| Crystal | Symmetry | expt. | Theory | Volume per atom [Å3/atom] |
|---|---|---|---|---|
| ThNI | P4/nmm | - | SevenNet-l3i5+D3(BJ) (machine-learned potential) | 26 |
| Ti3Nb3GeSi2 | P-62m | - | PBEsol | 16 |
| Ni2PtAgCu4 | Pmm2 | - | optPBE-vdW | 13 |
| Zr6C3O2 | C2/m | - | PBEsol | 13 |
| Pt3SeTe5 | P31m | - | r²SCAN | 25 |
| Ni4YbAs2 | P42/mnm | - | PET-OMat-S (machine-learned potential) | 14 |
| Ga5P3As2 | Cm | - | HSE06 | 21 |
| BaSb2O6 | P-31m | volume 15.59 Å³/atom (294 K, diffraction) | r²SCAN | 16 |
| Al6AgSr | P4/mmm | - | r2SCAN+SOC | 21 |
| UAgLiF8 | I-4m2 | - | r²SCAN | 15 |
| HgNa2K2As2 | R-3m | - | PET-OMAD-S (machine-learned potential) | 33 |
| YLa2Mg | C2/m | - | MACE-MPA-0 (machine-learned potential) | 32 |